Computed values

- C7H7NO2S4 (space group P21/c, No. 14): MGGAC (remark: doubtful) hole mass (harmonic mean over directions) 4.717 m_e
- TaAlO4 (space group Cmc21, No. 36): DFT-PBEsol formation energy -2.79 eV per atom
- t-HfO2, -0.8% uniaxial deformation along [110]: hybrid DFT (HSE06) lattice constant a 3.545 Å, lattice constant c 5.158 Å, density 10.78 g/cm³, mean distance to the nearest neighbour 2.050 Å, shortest distance from O to its first shell of neighbours 2.050 Å, longest distance from O to its first shell of neighbours 2.579 Å [observed: unstrained HfO2 (tetragonal, P42/nmc): density 10 g/cm³ (high-temperature form)]
- Hf2CaBaO6 (space group Fm-3m, No. 225): DFT (r2SCAN) computed band gap 4.24 eV
- GaZnCuIr (space group I-4m2, No. 119), (001)-plane biaxial strain: +2.4%: DFT (r2SCAN) volume 13.5 Å³ per atom
- SnAl6Ag (space group P4/mmm, No. 123): PET-MAD-S 1.6 (machine-learned potential) formation energy 0.10 eV per atom
- ordered AlAs0.8P0.2 (space group I-4, No. 82): DFT-PBEsol volume 22.4 Å³ per atom
- Cu3AsS2Se2 (space group Fmm2, No. 42), (100)-plane biaxial strain: +2.4%: HSEsol density of states within about 0.2 eV of the Fermi level 0.034 states/eV per atom
- SrCaAg2O4 (space group C2/m): DFT (r2SCAN) volume 14.5 Å³ per atom
- Ti4B2SnPb (space group P2/m, No. 10): hybrid DFT (HSE06) density of states within about 0.2 eV of the Fermi level 0.219 states/eV per atom, shear modulus (Hill average) 75.53 GPa, Young's modulus (Hill average) 187.0 GPa, Poisson's ratio (Hill average) 0.238, longitudinal speed of sound in a polycrystal 5.634 km/s, transverse speed of sound in a polycrystal 3.304 km/s
- ScS2 (space group C2/m): hybrid DFT (HSE06) elastic Debye temperature 450.7 K
- TaK3SeTe3 (space group R3m, No. 160), -1% uniaxial deformation along [0001]: revM11 computed band gap 6.29 eV
- Zr2Al3 (space group Fdd2), -3% biaxial strain in the (001) plane: PET-MAD-S 1.6 (machine-learned potential) energy relative to the unstrained cell 24.68 meV/atom, mean in-plane stress, positive in tension -7.399 GPa
- PtMoHf2 (space group P4/mmm, No. 123): hybrid DFT (HSE06) elastic constant C13 111.5 GPa, elastic constant C33 304.9 GPa, elastic constant C44 49.90 GPa, Poisson's ratio (Hill average) 0.343, longitudinal speed of sound in a polycrystal 4.223 km/s, transverse speed of sound in a polycrystal 2.064 km/s
- RbIF (space group I4/mmm): PET-MAD-S 1.6 (machine-learned potential) formation energy -2.02 eV per atom
- Na4WO5 (space group I4): AM05 volume 13.0 Å³ per atom
- LaKSb (space group Imm2, No. 44), at 6 GPa: r2SCAN+D3(BJ) (remark: doubtful: the average over energy may be far from the value at the Fermi level itself, and can even change the other way) density of states within about 0.2 eV of the Fermi level 0.496 states/eV per atom
- MgCN2 (space group R-3m, No. 166), (11-20)-plane biaxial strain: -1%: hybrid DFT (HSE06) lattice constant c 13.95 Å, density 2.479 g/cm³, mean distance to the nearest neighbour 1.457 Å, shortest distance from Mg to its first shell of neighbours 2.176 Å, longest distance from Mg to its first shell of neighbours 2.196 Å, strain normal to the (11-20) plane 0.725 % [observed: unstrained MgCN2 (R-3m): a = 3.273, c = 14.128 Å (powder X-ray diffraction)]
- Ni3Mn (space group P63/mmc, No. 194): DFT (r2SCAN) (remark: doubtful) shear modulus (Hill average) 77.93 GPa, Young's modulus (Hill average) 204.1 GPa, elastic constant C11 280.1 GPa, elastic constant C12 141.2 GPa, elastic constant C13 100.8 GPa, elastic constant C33 361.1 GPa
- UNa4O5 (space group I4/m, No. 87), +1.5% uniaxial deformation along [001]: DFT (r2SCAN) mean transverse strain -0.523 %
- Bi2Ba (space group Cmcm, No. 63): DFT (r2SCAN) density 8.125 g/cm³, mean distance to the nearest neighbour 3.377 Å, lattice constant a 5.080 Å, lattice constant b 19.26 Å, lattice constant c 4.641 Å, shortest distance from Bi to another atom 3.091 Å
- SnGaF5 (space group C2/c): DFT (LDA) computed smallest direct gap 3.599 eV
- MnTaSe3 (space group P21/m): HISS computed band gap 0.00 eV
- Al5InPSb5 (space group P3m1, No. 156): DFT-PBEsol elastic constant C44 24.60 GPa, Poisson's ratio (Hill average) 0.285, Vickers hardness (empirical estimate) 4.138 GPa, longitudinal speed of sound in a polycrystal 4.597 km/s, transverse speed of sound in a polycrystal 2.522 km/s, elastic Debye temperature 273.8 K
- SiSe2 (space group C2): DFT-PBEsol computed smallest direct gap 2.158 eV
- BiLu (space group Pm-3m, No. 221): MACE-MPA-0 (machine-learned potential) formation energy -0.47 eV per atom
- MnPdNiGa (space group I-4m2), -1% biaxial strain in the (001) plane: DFT-PBEsol strain normal to the (001) plane 1.192 %
- Al2Ga2NSb3 (space group C2, No. 5): MACE-MPA-0 (machine-learned potential) (remark: without LO-TO splitting) highest zone-center phonon frequency 515 cm⁻¹
- FeNbTa2Zr2 (space group C2/m, No. 12): LDA (VWN) (remark: doubtful: the average over energy may be far from the value at the Fermi level itself, and can even change the other way) density of states within about 0.2 eV of the Fermi level 0.895 states/eV per atom
- GaSiO3 (space group P-31m), +1.5% shear strain between [1-100] and [0001]: GW (G0W0 from HSE06) computed smallest direct gap 7.034 eV
- InV2 (space group Cmcm, No. 63): PET-MAD-S 1.6 (machine-learned potential) lowest optical phonon at the zone centre (negative if imaginary) 86.02 cm⁻¹
- PtP (space group R-3m), -4.5% biaxial strain in the (0001) plane: DFT (r2SCAN) volume 17.5 Å³ per atom